Calculated properties

Q: What does DFT-PBE give for tetragonal Ba2Br2CoS2 [I4/mmm] (AFM stacking of FM (101) layers) (remark: doubtful)?
A: The net magnetic moment μ is 0.00 μB/atom.

Task: estimate the DFT-r2SCAN result for trigonal N6NiSc5 [P-3m1].
Answer: highest spin moment of any atom 0.800 Bohr magnetons

Task: estimate the DFT (LDA) result for monoclinic GePd2Pt2Si3 [Pm] (uniaxial [100] strain of -3.6%).
Answer: density of electronic states g(E) within roughly 0.2 eV on either side of the Fermi level 0.282 states/eV per atom

Task: estimate the AM05 result for TlAuS2 [P63/mmc] (remark: doubtful: it includes the strain energy of another functional's geometry).
Answer: ΔHf 0.03 eV per atom

Q: What does PET-OMat-S (machine-learned potential) give for zinc-blende Si0.5Ge0.5?
A: The polycrystalline transverse sound velocity is 3.739 km s⁻¹ and the Debye temperature (elastic) is 439.1 K.

Task: estimate the DFT-PBE result for monoclinic FeO6RuSb2 [C2/m] (at 5 GPa).
Answer: cell volume per atom 12.3 Å³ per atom

Q: What does PET-OMAD-S (machine-learned potential) give for orthorhombic ordered AuCl0.5Br0.5 [Amm2]?
A: The cell volume per atom is 20.8 Å³ per atom.

Task: estimate the PW91+U result for cubic perovskite BaMoO3 [Pm-3m] (at 5 GPa).
Answer: density of electronic states g(E) within roughly 0.2 eV on either side of the Fermi level 0.386 states/eV per atom

Task: estimate the non-SCC DFTB (tight binding) result for α-quartz SiO2 [P3121] (-2% uniaxial strain along [0001]).
Answer: cell volume per atom 12.1 Å³ per atom
As measured, unstrained SiO2 (P3121) has a volume of 12.58 Å³/atom (diffraction).

Q: What does RPBE give for a 2D slab of InScTe3 (remark: doubtful)?
A: The IP is 4.29 eV.

Q: What does MACE-MPA-0 (machine-learned potential) give for monoclinic Co2FeNi3 [P2/m] (+0.5% (001) biaxial strain)?
A: The elastic strain energy is 0.733 meV atom⁻¹ and the direction-averaged in-plane stress σip (positive for tension) is 2.085 GPa.

Task: estimate the EAM (force field) result for cubic AlNi2W [Fm-3m] (at 8 GPa).
Answer: softest optical mode frequency at q = 0 (negative if unstable) 203.4 1/cm

Q: What does DFT-PBE give for orthorhombic CdMgO4Zn2 [Pmm2]?
A: The electron effective mass m* is 0.15 m0.

Q: What does PBE+D3(BJ) give for Al2B4N5As [Amm2]?
A: The harmonic average of the effective mass of holes over crystal directions is 0.615 m0.

Q: What does MACE-MPA-0 (machine-learned potential) give for tetragonal tin dioxide [P4_2/nmc]?
A: The ΔHf is -1.67 eV per atom.
In experiments on SnO2 (rutile, P42/mnm), the formation enthalpy is -138.8 kcal/mol.

Q: What does r2SCAN+rVV10 give for rhombohedral C2CdMnO6 [R-3]?
A: The calculated Eg is 2.52 eV.

Q: What does SCAN give for WC-type niobium nitride (+0.75% (0001) biaxial strain)?
A: The calculated Eg is 0.00 eV.
When unstrained NbN (Fm-3m) is measured, the band gap is 0 eV (a metal, no gap).

Q: What does r2SCAN+rVV10 give for cubic Rh3Ru5 [Im-3m] (remark: doubtful)?
A: The cell volume per atom is 14.3 Å³ per atom.

Task: estimate the B3LYP result for zinc-blende CdSe [F-43m] (-3% uniaxial strain along [001]).
Answer: calculated minimum vertical band gap 1.483 eV
As measured, unstrained CdSe (zinc blende, F-43m) has a band gap of 1.71 eV.

Q: What does DFT-PBEsol give for fcc copper (at 7.5 GPa)?
A: The cell parameter a is 3.518 Å, the crystal density is 9.695 g/cm3, the mean distance to the closest neighbouring atom is 2.488 Å, the smallest first-neighbour distance of copper is 2.488 Å, the first-shell Cu bond distance (max.) is 2.488 Å and the relative volume variation is -3.999 %.
Experiment gives Cu (fcc, Fm-3m) at ambient pressure a = 3.615 Å and a density of 8.92 g/cm³ (298 K).

Q: What does DFT-PBEsol give for rhombohedral Ga7P3Sb4 [R3m]?
A: The ΔHf is -0.16 eV per atom.

Q: What does PBE+D3(BJ) give for ZnHgI4 [P-4m2] (+2.4% biaxial strain in the (001) plane)?
A: The εzz (z normal to the (001) plane) is -3.188 %.

Q: What does DFT (LDA) give for BaFCl [F-43m]?
A: The static relative permittivity is 12.1.

Task: estimate the DFT-PBE result for trigonal MgO3Zn2 [P3m1].
Answer: ΔHf -1.85 eV per atom

Q: What does DFT (LDA) give for Mn3Co2NiGe6 [Cmmm] (remark: doubtful: it includes the strain energy of another functional's geometry)?
A: The ΔHf is -0.23 eV per atom.

Q: What does PET-OMAD-S (machine-learned potential) give for tetragonal AuCl6Cs2Sb [P4/mmm] (at 1 GPa)?
A: The cell volume per atom is 29.1 Å³ per atom.

Q: What does PET-OMat-S (machine-learned potential) give for MnFe2Ni3 [P4/mmm] (-1.6% biaxial strain in the (001) plane)?
A: The cell volume per atom is 11.1 Å³ per atom.

Q: What does mBJ give for tetragonal MgNi4O8Sr [I-4m2] (non-spin-polarized)?
A: The calculated Eg is 0.00 eV.

Task: estimate the PET-OMat-S (machine-learned potential) result for trigonal Mo2O9W [P-3m1] (at 2.5 GPa).
Answer: cell volume per atom 13.9 Å³ per atom

Q: What does DFT (LDA) give for rhombohedral CNNbTa [R3m]?
A: The density of electronic states g(E) within roughly 0.2 eV on either side of the Fermi level is 0.299 states/eV per atom and the Fermi-surface average of vF is 7.808 10⁵ m/s.

Q: What does DFT-PBEsol give for tetragonal FeMnNi5Pt [P4/mmm]?
A: The net magnetic moment μ is 1.21 μB/atom.

Task: estimate the DFT-r2SCAN result for CoFe [Fd-3m].
Answer: spin polarisation near the Fermi level -69.10 % and highest spin moment of any atom 2.724 Bohr magnetons
When CoFe (Pm-3m) is measured, the ordered moment is 2.9 μB (for Fe, ordered alloy, neutron diffraction and magnetometer).